Calculated properties

DFT-PBEsol run on BaCa2P2(10-11) surface (P-3m1, no. 164), 14.5 Å thick film finished: surface energy σ = 0.5 J m-2
DFT (LDA) run on UAs2(100) surface (P4/nmm, no. 129), 9.8 Å thick film finished: total magnetic moment per atom = 0.5 μB per atom
SevenNet-l3i5+D3(BJ) (machine-learned potential) run on ordered Sc2Te0.5Se2.5 (C2, no. 5) finished: GH = 22.37 GPa, E_VRH = 60.49 GPa, maximum zone-centre phonon frequency ω_max of the modelled cell = 281.8 cm⁻¹, mixing energy relative to Sc2Te3 and Sc2Se3 in the R-3c structure = 4.574 meV atom⁻¹, νH = 0.352, longitudinal wave velocity of the polycrystalline aggregate = 4.542 km/s
DFT-HSE06 run on Co(0001) surface (P6/mmm, no. 191), 3.2 Å thick film (remark: doubtful: the cells may be in different spin or electronic states, so their differences needn't come from the stated change) finished: E_vac − EF = 4.2 eV; vs measured: Co (hcp, P63/mmc): work function = 5.1 eV ((0001) face, 300 K, photoemission)
DFT-PBEsol run on VPt4Ni3 (I4/mmm, no. 139), O(i)^0 center, 32-site supercell, all Δμ = 0 relative to the elemental phases finished: formation energy E_f = 1.0 eV
EAM (force field) run on AgCu3 (R-3m) finished: C44 = 37.64 GPa, νH = 0.350, longitudinal wave velocity of the polycrystalline aggregate = 4.735 km/s, S-wave velocity of the polycrystalline material = 2.275 km/s, Debye temperature derived from elastic moduli = 321.0 K
DFT (LDA) run on 2H-WS2 (P63/mmc, no. 194), Si(S) center, site fraction 1/16 (remark: doubtful: it includes the strain energy of another functional's geometry) finished: ΔE_sub = 4.0 eV
DFT-r2SCAN run on BaCuCrTe3 (P21/m, no. 11) finished: volume = 29 A^3/atom
DFT-PBEsol run on Mo2SSe2Te, Sb(Te) center in a sheet, doped with 25% antimony (remark: doubtful: the moment doesn't fit the electron count, so bands are partly filled on this k-mesh) finished: net spin magnetization integrated over the cell = 0.501 μ_B, maximum atom-resolved spin moment = 0.088 μ_B
r2SCAN+SOC run on RuPtZnAl (F-43m, no. 216) finished: formation enthalpy = -0.7 eV/atom
vdW-DF2 run on MgPb5SSe5 (P2/m, no. 10), P(Se) center (next to 6 Pb), site fraction 1/10 (remark: doubtful: it includes the strain energy of another functional's geometry) finished: ΔE_sub = 2.0 eV
DFT-PBEsol run on Zr2ZnIn, (100)-oriented film, film thickness ca. 11 Å, Miller indices {110} in the underlying tetragonal lattice, Ga substitution at the outermost In positions finished: D(E) averaged from about 0.2 eV below to about 0.2 eV above EF = 1.015 states/eV per atom
rSCAN run on PdAu2Al6 (C2/m, no. 12), V(Au)^0 center, 45-site supercell, all Δμ = 0 relative to the elemental phases (remark: doubtful: it includes the strain energy of another functional's geometry) finished: formation energy E_f = 2.8 eV
rev-vdW-DF2 run on BaAu2SiSe4 (I222, no. 23), Si(Au)^0 center, 32-atom simulation cell finished: theoretical widest band gap in the vicinity of the Fermi level = 0.386 eV, theoretical E_LUMO − E_HOMO = 0.000 eV
PET-OMat-S (machine-learned potential) run on TaW2Mo (P4mm, no. 99) finished: softest optical mode frequency at q = 0 (negative if unstable) = 116.5 cm⁻¹
DFT-HSE06 run on Ba2BiNbO6(010) surface (C2/m, no. 12), 12.0 Å thick film finished: ionization potential (IP) = 5.8 eV
DFT-PBEsol run on A15 Nb3Pt (Pm-3n), Cu substituting for Pt, 1 in 8 finished: ΔE_sub = 1.8 eV
DFT-r2SCAN run on ordered CdSe0.25Te0.75 (Pm, no. 6) finished: length of lattice vector a = 7.900 Å, b lattice parameter = 4.565 Å, lattice parameter c = 15.13 Å
r2SCAN+D4 run on CdZn2O3 (Cc, no. 9) finished: volume = 13 A^3/atom
DFT-HSE06 run on Mg3Y3IrPt2 (P31m, no. 157), V(Pt)^0 center, 27-atom simulation cell finished: D(E) averaged from about 0.4 eV below to about 0.4 eV above EF = 0.575 states/eV per atom
DFT-HSE06 run on Ba2AgB2O6 (C2/m, no. 12), V(O)^0 center (site 1 of 2), 66-atom simulation cell finished: D(E) averaged from about 0.4 eV below to about 0.4 eV above EF = 0.096 states/eV per atom
DFT-r2SCAN run on Na2MnSnSe4 (P-4, no. 81), Cu(i)^0 center, 32-atom simulation cell (remark: doubtful) finished: net spin magnetization integrated over the cell = 0.333 μ_B, maximum atom-resolved spin moment = 4.386 μ_B
DFT-r2SCAN run on BaAg2Ge2 (I4/mmm, no. 139), Ga(Ge) center, doped with 25% gallium finished: length of lattice vector a = 4.672 Å, lattice parameter c = 10.57 Å, avg. dopant–NN distance (5 neighbors) = 2.684 Å, change in cell volume per atom = 0.324 %
vdW-DF2 run on PdAgZn2 (P4/mmm, no. 123) finished: D(E) averaged from about 0.2 eV below to about 0.2 eV above EF = 0.328 states/eV per atom, mean carrier speed at the Fermi energy = 9.380 10⁵ m/s